{"compound": "antifluorite Na2S", "space_group": "Fm-3m, no. 225", "method": "BEEF-vdW", "elastic constant C33 [GPa]": 55.8, "elastic constant C44 [GPa]": 19.3, "elastic constant C66 [GPa]": 19.3, "experiment": "C44 21.3 GPa (antifluorite)"}
{"compound": "lorándite TlAsS2", "system": "on the r2SCAN+rVV10 structure", "method": "evGW0", "calculated Eg (direct) [eV]": 2.81, "experiment": "band gap 1.8 eV (lorandite)"}
{"compound": "CsCl-type CsI", "system": "on the r2SCAN+rVV10 structure", "method": "HSE06", "remark": "on the structure from r²SCAN+rVV10, of the electrons alone, at long wavelengths", "refractive index": 1.79, "optical anisotropy Δn": 0.000, "experiment": "refractive index 1.7 (at 2500 nm)"}
{"compound": "zircon-type ScPO4", "space_group": "I4_1/amd, no. 141", "method": "vdW-DF-cx", "ΔEf [eV per atom]": -3.02}
{"compound": "lithium platinum boride (Li2Pt3B)", "space_group": "P4_332, no. 212", "method": "optB88-vdW", "ΔEf [eV per atom]": -0.59}
{"compound": "CsCeCdSe3", "space_group": "Cmcm", "method": "PBEsol", "site-resolved spin magnetic moment of Ce [μ_B]": 0.96}
{"compound": "CeVO4", "space_group": "I41/amd", "method": "BLYP", "magnetization M [Bohr magnetons per atom]": 0.17}
{"compound": "CsCl-type TmAu", "space_group": "Pm-3m, no. 221", "method": "vdW-DF2", "a [Å]": 3.646, "experiment": "a = 3.52 Å (diffraction)"}
{"compound": "CsTa3O6(SeO3)2", "space_group": "P-3m1, no. 164", "system": "on the r2SCAN structure", "method": "B3LYP", "calculated Eg (direct) [eV]": 4.51}
{"compound": "inverse spinel NiFe2O4", "space_group": "Imma", "system": "on the r2SCAN+U structure", "method": "r2SCAN with its own U and V", "calculated energy band gap [eV]": 2.99}
{"compound": "Sn2Ta2O7", "space_group": "Fd-3m", "method": "r2SCAN", "a [Å]": 10.629, "experiment": "a = 10.475 Å (pyrochlore, powder)"}
{"compound": "nickel molybdenum oxide (Ni2Mo3O8)", "space_group": "P6_3mc, no. 186", "method": "r2SCAN+rVV10", "ΔEf [eV per atom]": -1.86}